DFT results

Calculations on the (111) L1₂-ordered AgPt3 surface (6.8 Å film) with PET-MAD-S 1.6 (machine-learned potential) yield a surface energy γ of 1.46 J/m^2.

With PBEsol, we obtain for the (11-20) surface of PtTe (R-3m) (4.0 Å film) a WF of 4.50 eV.

Calculations on Hf_Ti (14-fold site) in Ti5Nb (No. 191) (1 in 30) with PET-OMat-S (machine-learned potential) yield a substitution energy of 0.10 eV.

Calculations on YScGa4N6 (No. 8) with PBEsol yield a modulus of rigidity (Hill average) of 63.49 GPa, an aggregate Young's modulus Y (VRH) of 168.8 GPa and a Poisson's ratio from the Hill-averaged bulk and shear moduli of 0.329.

Calculations on the (11-20) CaBe2As2 surface (No. 164) (3.9 Å film) with HSE06@PBE yield a calculated energy gap of 2.78 eV.

Calculations on δ′-Ti2N (No. 141) with PBE yield an average DOS within approximately ±0.2 eV of the Fermi level of 0.446 states/eV per atom.

With LDA, we obtain for V_Sb⁰ in ordered GaSb0.25As0.75 (No. 156) (32-atom cell, from the pure elements) (remark: doubtful: it includes the strain energy of another functional's geometry) a formation energy E_f of 2.50 eV.

Calculations on the (110) surface plane of schiavinatoite (BNbO4) (6.7 Å film) with PW91 (remark: doubtful: it includes the strain energy of another functional's geometry) yield a surface energy γ of 1.31 J/m^2.

With PBEsol, we obtain for Ta_Nb (next to 6 N) in Nb3CN2 (No. 187) (1 in 12) a lattice constant a of 2.964 Å, a c of 8.546 Å, an average nearest-neighbor distance at the 6-coordinate dopant site of 2.197 Å and a change in average atomic volume of 0.022 %.

Calculations on V_S⁰ (site 4 of 4) in Mo3ReS8 (No. 25) (24-atom cell, from the pure elements) with LDA (remark: doubtful: it includes the strain energy of another functional's geometry) yield a formation energy E_f of 2.14 eV.

Calculations on the (001) orthorhombic NiGe surface (8.8 Å film) with PBEsol (remark: doubtful: it includes the strain energy of another functional's geometry) yield a surface energy γ of 1.65 J/m^2.

With PBEsol, we obtain for the (110) surface of Heusler Ni2MnSn (Fm-3m) (8.4 Å film) a surface energy γ of 1.49 J/m^2.

In the lab, the (10-10) surface of ZnO (P63mc) shows an electron affinity of 4.6 eV ((10-10) face). Calculations on the (10-10) wurtzite ZnO surface (11.4 Å film) with HSE06@PBE yield an electron affinity (EA) of 4.85 eV.

Calculations on the (100) ordered Ge0.5Si0.5O2 surface (No. 31) (5.6 Å film) with PBEsol yield a surface energy γ of 1.17 J/m^2.

Calculations on Sr2HfSnO6 (No. 87) with SevenNet-l3i5 (machine-learned potential) yield a wavenumber of the lowest-lying optical phonon at the Brillouin zone centre (negative if imaginary) of -85.46 1/cm.

Calculations on ordered Zn0.5Hg0.5Te (No. 115) with HSE06 yield a calculated energy gap of 0.88 eV.

With PBE, we obtain for P_N (site 2 of 4) in TaMoN2 (No. 156) (1 in 16) an average DOS within approximately ±0.4 eV of the Fermi level of 0.322 states/eV per atom.

Calculations on SrZn3Cu2 (No. 191) with PBE (remark: doubtful: it includes the strain energy of another functional's geometry) yield an enthalpy of formation of -0.16 eV atom⁻¹.

Calculations on Ga5AlSb6 (No. 3) with PBEsol yield a lattice constant a of 6.124 Å, a b of 6.124 Å and a c of 9.671 Å.

With PBEsol, we obtain for YScInN3 (No. 44) a K_0 of 182 GPa.

With PBEsol, we obtain for a (0001) surface slab of LaAl3 (about 9 Å thick, with In for the outermost Al) a calculated energy gap of 0.00 eV.

Measurements on WSi2 (hexagonal, P6222) find a band gap of 0.4 eV (film, thermal gap from intrinsic region above 800 K, metastable phase, sheet resistivity vs temperature). With rev-vdW-DF2, we obtain for the (001) alpha-WSi2 surface (11.7 Å film) a calculated energy gap of 0.00 eV.

Calculations on Zn substituting for In (site 2 of 5) in In5GaN6 (P3m1) (1 in 15) with LDA yield a calculated occupied-unoccupied gap of 0.000 eV.

Calculations on PdAs2 (Pa-3) with PBE yield an average DOS within approximately ±0.4 eV of the Fermi level of 0.276 states/eV per atom.